r2SCAN run on tetragonal Ce₂WC₂ (P4₂/mnm) (remark: the magnetic order is undecided) finished: largest atomic moment = 0.46 μB, magnetisation = 0.00 T, size of the spin polarisation at Fermi level = 0.00 %, lead of parallel spins over the best other order = -2 meV per magnetic atom
r2SCAN run on orthorhombic CeCu₄Ga (Cmmm) finished: largest atomic moment = 0.87 μB, magnetisation = 0.00 T, size of the spin polarisation at Fermi level = 0.00 %, lead of parallel spins over the best other order = -10 meV per magnetic atom
r2SCAN run on monoclinic Ac₅Pd₂O₁₂ (C2/m) finished: largest atomic moment = 0.13 μB, magnetisation = 0.04 T, size of the spin polarisation at Fermi level = 82 %, lead of parallel spins over the best other order = 12 meV per magnetic atom
r²SCAN+U run on zircon-type LuCrO₄ finished: largest atomic moment = 0.81 μB, magnetisation = 0.15 T, lead of parallel spins over the best other order = 6 meV per magnetic atom
r2SCAN run on orthorhombic BaGd₂NiO₅ (Immm) finished: largest atomic moment = 6.86 μB, magnetisation = 0.00 T, lead of parallel spins over the best other order = -32 meV per magnetic atom
r2SCAN run on trigonal Ce₂O₂Se (P3̄m1) finished: largest atomic moment = 0.90 μB, magnetisation = 0.00 T, lead of parallel spins over the best other order = -4 meV per magnetic atom
r2SCAN run on rhombohedral Mg₂AlCr₃S₈ (R3̄m) finished: largest atomic moment = 2.79 μB, magnetisation = 0.00 T, lead of parallel spins over the best other order = -5 meV per magnetic atom
r²SCAN0 run on triclinic SrCrZr₇O₁₆ (P1) (remark: the magnetic order is undecided) finished: largest atomic moment = 3.09 μB, magnetisation = 0.15 T, lead of parallel spins over the best other order = 0.0 meV per magnetic atom
r²SCAN+U run on triclinic Nd₈MnCr₇O₂₄ (P1̄) (remark: 4f moments left out) finished: largest atomic moment = 3.28 μB, magnetisation = 0.03 T, lead of parallel spins over the best other order = -36 meV per magnetic atom
r2SCAN run on cubic MnF₂ (Fm3̄m) finished: largest atomic moment = 4.37 μB, magnetisation = 0.00 T, lead of parallel spins over the best other order = -13.1 meV per magnetic atom; vs experimental value: MnF2 (rutile, P42/mnm): ordered moment 5.04 μB (single crystal, for Mn, high-energy nonresonant magnetic x-ray diffraction)
r2SCAN run on orthorhombic W₁₅CoRu₄₈ (Fmm2) (remark: the magnetic order is undecided) finished: largest atomic moment = 1.29 μB, magnetisation = 0.00 T, size of the spin polarisation at Fermi level = 0.00 %, lead of parallel spins over the best other order = -1 meV per magnetic atom
r2SCAN run on cubic MnGa₄ (Im3̄m) finished: largest atomic moment = 1.90 μB, magnetisation = 0.00 T, size of the spin polarisation at Fermi level = 0.00 %, lead of parallel spins over the best other order = -148 meV per magnetic atom; vs experimental value: ordered moment 0.8 μB (for Mn, at 1.5 K, by neutron powder diffraction, on a polycrystal)
r2SCAN run on monoclinic Fe₅Ge₂ (C2/m) finished: largest atomic moment = 2.74 μB, magnetisation = 1.75 T, size of the spin polarisation at Fermi level = 39 %, lead of parallel spins over the best other order = 73 meV per magnetic atom
r²SCAN+U run on tetragonal ZnMnSnO₄ (P4₁22) finished: largest atomic moment = 4.18 μB, magnetisation = 0.00 T, lead of parallel spins over the best other order = -34 meV per magnetic atom
r2SCAN run on monoclinic Fe₄GeAs₃ (Pm) finished: largest atomic moment = 2.16 μB, magnetisation = 0.00 T, size of the spin polarisation at Fermi level = 0.00 %, lead of parallel spins over the best other order = -68 meV per magnetic atom
r2SCAN run on Ti6ZnSb (P-6m2) (remark: the magnetic order is undecided) finished: largest atomic moment = 0.42 μB, magnetisation = 0.00 T, size of the spin polarisation at Fermi level = 0.00 %, lead of parallel spins over the best other order = -1 meV per magnetic atom
r²SCAN+U+rVV10 run on tetragonal CaCuF₄ (I4/mcm) finished: largest atomic moment = 0.80 μB, magnetisation = 0.00 T, lead of parallel spins over the best other order = -1 meV per magnetic atom
r2SCAN run on La4Ni3RuSi4 (P-4m2) (remark: the magnetic order is undecided) finished: largest atomic moment = 0.32 μB, magnetisation = 0.02 T, size of the spin polarisation at Fermi level = 19 %, lead of parallel spins over the best other order = 0.0 meV per magnetic atom
r2SCAN run on Bi2OsO6 (C2/c) finished: largest atomic moment = 0.45 μB, magnetisation = 0.00 T, size of the spin polarisation at Fermi level = 0.00 %, lead of parallel spins over the best other order = -5 meV per magnetic atom
r²SCAN+rVV10 run on tetragonal CsCeCuTe₄ (P4/nmm) finished: largest atomic moment = 1.01 μB, magnetisation = 0.00 T, size of the spin polarisation at Fermi level = 0.00 %, lead of parallel spins over the best other order = -9 meV per magnetic atom
r2SCAN run on rhombohedral Ni₂InSbO₆ (R3) finished: largest atomic moment = 1.62 μB, magnetisation = 0.00 T, lead of parallel spins over the best other order = -35 meV per magnetic atom; vs experimental value: ordered moment 1.89 μB (trigonal corundum-related Ni3TeO6 type, for Ni, 1.7 K, neutron powder diffraction)
r2SCAN run on Ti4MnRu3 (P4/mmm) (remark: the magnetic order is undecided) finished: largest atomic moment = 2.64 μB, magnetisation = 0.11 T, size of the spin polarisation at Fermi level = 23 %, lead of parallel spins over the best other order = 0.0 meV per magnetic atom
r2SCAN run on hexagonal Li₂Ca₆Tl (P6̄2m) (remark: the magnetic order is undecided) finished: largest atomic moment = 0.06 μB, magnetisation = 0.03 T, size of the spin polarisation at Fermi level = 32 %
r2SCAN run on orthorhombic Fe₂Ni₅Ga (Fmmm) finished: largest atomic moment = 3.03 μB, magnetisation = 1.09 T, size of the spin polarisation at Fermi level = 46 %, lead of parallel spins over the best other order = 21 meV per magnetic atom
r²SCAN+rVV10 run on CuCdF4 (I4/mcm) (remark: the magnetic order is undecided) finished: largest atomic moment = 0.76 μB, magnetisation = 0.16 T, lead of parallel spins over the best other order = 0.0 meV per magnetic atom
PBE0 run on rhombohedral Zn₇PdHf₈F₄₈ (R3̄) (remark: the magnetic order is undecided) finished: largest atomic moment = 1.51 μB, magnetisation = 0.02 T
r²SCAN+rVV10 run on rhombohedral K₃GdI₃Br₃ (R3) (remark: the magnetic order is undecided) finished: largest atomic moment = 6.97 μB, magnetisation = 0.20 T, lead of parallel spins over the best other order = 0.0 meV per magnetic atom
r²SCAN+rVV10 run on Ag16Hg7MnSn8Se8S24 (Cm) (remark: the magnetic order is undecided) finished: largest atomic moment = 4.19 μB, magnetisation = 0.04 T, lead of parallel spins over the best other order = -1 meV per magnetic atom
r2SCAN run on triclinic MnFe₄In (P1̄) finished: largest atomic moment = 3.60 μB, magnetisation = 2.04 T, size of the spin polarisation at Fermi level = 32 %, lead of parallel spins over the best other order = 75 meV per magnetic atom
r2SCAN run on rhombohedral Nb₆Pd₇ (R3̄m) (remark: the magnetic order is undecided) finished: largest atomic moment = 0.75 μB, magnetisation = 0.12 T, size of the spin polarisation at Fermi level = 13 %, lead of parallel spins over the best other order = 2 meV per magnetic atom
r2SCAN run on triclinic Mg₃₂MoPt₁₆Sn₁₅ (P1) finished: largest atomic moment = 1.97 μB, magnetisation = 0.00 T, size of the spin polarisation at Fermi level = 0.00 %
r2SCAN run on Ni₂SiO₄ spinel finished: largest atomic moment = 1.65 μB, magnetisation = 0.00 T, lead of parallel spins over the best other order = -4 meV per magnetic atom; vs experimental value: Ni2SiO4 (Pnma): ordered moment 2.08 μB (for Ni, 2 K, neutron powder diffraction)